Benchmark for LaNi5Sn (P63/mmc)

Lattice constant a: calculated: DFT (PBE) 4.942 Å | measured: 4.958 Å; 4.971 Å (CeNi5Sn type)
Lattice constant c: calculated: DFT (PBE) 19.86 Å | measured: 19.944 Å; 19.99 Å (CeNi5Sn type)